- cubic Sr6GeO8(100) slab (Fm-3m, no. 225): r2SCAN meta-GGA (remark: with the H2O and NH3 split) adsorption energy difference (H2O minus NH3) at a metal or metalloid cation site -1.11 eV
- monoclinic cesium lead telluride (Cs2Pb2Te3) (C2/c, no. 15), (11-1)-oriented surface: r2SCAN+rVV10 ionisation energy 3.68 eV
- Ba6Au3Sb (P21/m), (20-1) surface: r2SCAN meta-GGA r²SCAN adsorption energy of H -0.61 eV, r²SCAN adsorption energy of S -3.10 eV, r2SCAN-calculated ΔΔE_ads(H − S) 2.49 eV
- Pd5PtSi (P4/mmm): r2SCAN meta-GGA modulus of rigidity 60 GPa, Young's modulus 164 GPa
- triclinic aluminum germanide (AlGe) (P-1, no. 2): r2SCAN meta-GGA bulk elastic modulus 63 GPa
- monoclinic cesium gallium sulfide (CsGaS3) (P21/c, no. 14): r2SCAN+rVV10 bulk elastic modulus 16 GPa
- orthorhombic lead tin sulfide (PbSnS2) (Pmc21, no. 26): HSE06+D3 theoretical band gap 1.08 eV; vs measured: PbSnS2 (Pnma): optical gap = 1.05 eV
- delta′-NbN (P63/mmc): r2SCAN meta-GGA modulus of rigidity 212 GPa, Young's modulus 525 GPa; vs measured: NbN (hexagonal epsilon-NbN, P63/mmc): shear modulus = 200.5 GPa (ceramic, 300 K, ultrasonic interferometry); NbN (ε, hexagonal, P63/mmc): Young's modulus = 480 GPa